DFT results

MACE-MPA-0 (machine-learned potential) gives Fe<sub>2</sub>AsI [P-6m2] (remark: without LO-TO splitting) a highest zone-center phonon of 216 cm-1.
DFT-PBE predicts that WVO<sub>4</sub> (010) [Cmmm] (6.9 Å film) has a magnetic moment of 0.38 μB/atom.
DFT-PBE gives SnSiGe<sub>2</sub>S<sub>8</sub> [C2] a formation energy of -0.35 eV/atom.
DFT-PBEsol gives V<sub>N</sub> (q = 0) (next to 3 Sc and 3 Y) in Y<sub>2</sub>Sc<sub>3</sub>N<sub>5</sub> [C2/m] (30-atom cell) (remark: doubtful) a net spin moment of the cell of 0.312 μB and a largest spin moment on one atom of 0.009 μB.
DFT-PBEsol predicts that In<sub>3</sub>AlGaAs<sub>5</sub> [Cm] has a density of 5.240 g/cm³, a mean distance to the nearest neighbour of 2.509 Å, a lattice constant a of 21.71 Å, a lattice constant b of 4.182 Å, a lattice constant c of 5.919 Å and a β of the conventional cell of 105.8 °.
DFT-r2SCAN predicts that Si<sub>P</sub> (site 2 of 4) in B<sub>2</sub>Al<sub>3</sub>P<sub>4</sub>As [R3m] (1 in 16) (remark: doubtful: the moment doesn't fit the electron count, so bands are partly filled on this k-mesh) has a net spin moment of the cell of 0.556 μB and a largest spin moment on one atom of 0.034 μB.
DFT-PBEsol gives Cl<sub>P</sub> in ThCr2Si2-type LaCo<sub>2</sub>P<sub>2</sub> (25% Cl) a lattice constant a of 3.705 Å, a lattice constant c of 11.26 Å, a mean distance from the doped site to its 4 nearest neighbours of 2.360 Å and a change in volume per atom of 0.613 %.
HSE06@PBE gives the (100) surface of orthorhombic ZnGeN2 [Pna21] (8.1 Å film) an electron affinity of 4.05 eV.
PBE+U gives P substituting for S in pyrite FeS2 [Pa-3] (6.25% P) (remark: doubtful: the moment doesn't fit the electron count, so bands are partly filled on this k-mesh) a net spin moment of the cell of 14.88 μB and a largest spin moment on one atom of 2.240 μB.
DFT-PBEsol gives GeSi<sub>3</sub> [Cm] a lattice constant a of 20.16 Å, a lattice constant b of 3.880 Å and a lattice constant c of 6.720 Å.
DFT-PBE gives Sn<sub>Si</sub> (next to 9 Si, 2 Ta and 3 W) in Ta<sub>2</sub>WSi<sub>6</sub> [C222] (16.7% Sn) a density of states within about 0.4 eV of the Fermi level of 0.270 states/eV per atom.
DFT-PBE predicts that Ge<sub>2</sub>N<sub>2</sub>O [Cmc2<sub>1</sub>] has a volume of 14.3 Å³/atom. As measured, Ge2N2O (Cmc21) has a volume of 13.68 Å³/atom (diffraction).
PBE+D3(BJ) gives a free-standing 2D crystal of H<sub>2</sub>P<sub>2</sub>ZrO<sub>6</sub> [P-3m1] (1 layer) a height between the outermost atoms of 6.102 Å and a lattice constant a of 5.469 Å.
PBE+D3(BJ) predicts that Ga<sub>S</sub> (q = 0) in Ga<sub>4</sub>Se<sub>3</sub>S [P3m1] (under -2.4% of biaxial strain in the (0001) plane, 32-atom cell) (remark: doubtful: the moment doesn't fit the electron count, so bands are partly filled on this k-mesh) has a net spin moment of the cell of 0.776 μB and a largest spin moment on one atom of 0.143 μB.
DFT-r2SCAN gives the (0001) surface of CoNi2 [P-3m1] (18.0 Å film) a magnetic moment of 1.08 μB/atom.
rVV10 gives a free-standing 2D crystal of CdI2-type iron(II) bromide (1 layer) a mean distance to the nearest neighbour of 2.640 Å, a height between the outermost atoms of 3.034 Å and a lattice constant a of 3.742 Å.
SevenNet-0 (machine-learned potential) predicts that Ni<sub>2</sub>GeSi [Pmn2<sub>1</sub>] has a bulk modulus of 149 GPa.
DFT-PBEsol predicts that V<sub>Mg</sub> (q = 0) in MgHgSeTe [R3m] (28-atom cell, from the pure elements) has a formation energy of 3.41 eV.
DFT-r2SCAN gives Pd<sub>Ni</sub> (site 2 of 3) in Ni<sub>3</sub>Cu<sub>3</sub>Al<sub>2</sub> [P-4m2] (1 in 12) a density of states within about 0.4 eV of the Fermi level of 0.359 states/eV per atom.
PET-OMat-S (machine-learned potential) predicts that a free-standing 2D crystal of ScNbS<sub>4</sub> [P2/m] (1 layer) (remark: doubtful: it includes the strain energy of another functional's geometry) has a formation energy of -1.25 eV/atom.
SevenNet-l3i5+D3(BJ) (machine-learned potential) gives the (110) surface of HfSiO4 [F-43m] (8.8 Å film) a surface energy of 1.55 J/m2.
DFT-PBEsol gives K2BiPb3 [R-3m] a volume of 34.5 Å³/atom.
r2SCAN+D3(BJ) gives LuAuSn (110) [F-43m] (7.0 Å film) a work function of 4.24 eV.
DFT-PBE predicts that PbGe [F-43m] has a volume of 33.4 Å³/atom.
DFT-r2SCAN gives LaLu<sub>5</sub>Sc<sub>2</sub>O<sub>12</sub> [Cm] (remark: doubtful) a hole mass (harmonic mean over directions) of 2.355 m_e.
DFT-PBEsol gives FeSeS (100) [Pmn2<sub>1</sub>] (5.2 Å film) (remark: doubtful) a calculated band gap of 0.00 eV.
DFT-PBEsol gives Pd substituting for Pt in Pt2Si [I4/mmm] (1 in 16) a density of states within about 0.4 eV of the Fermi level of 0.275 states/eV per atom.
DFT (LDA) predicts that NiBr2 [R-3m] has a largest spin moment on one atom of 1.304 μB. In the lab, NiBr2 (R-3m) shows an ordered moment of 2 μB (for Ni).
DFT-PBE gives the (11-20) surface of Be3CdS3Se [R3m] (9.0 Å film) an electron affinity of 3.61 eV.
DFT-PBEsol gives the (11-20) surface of Cd5S4Te [R3m] (8.4 Å film) a surface energy of 0.32 J/m2.
DFT-PBEsol predicts that cubic dititanium carbide (001) (6.4 Å film) has a density of states within about 0.2 eV of the Fermi level of 0.769 states/eV per atom.
DFT-PBE gives Ca<sub>3</sub>LaSn<sub>2</sub> [P-3m1] (remark: doubtful: the cell and its end members may not have kept one structure) an energy of mixing from La2Sn and Ca2Sn in the P63/mmc structure of 22.71 meV/atom.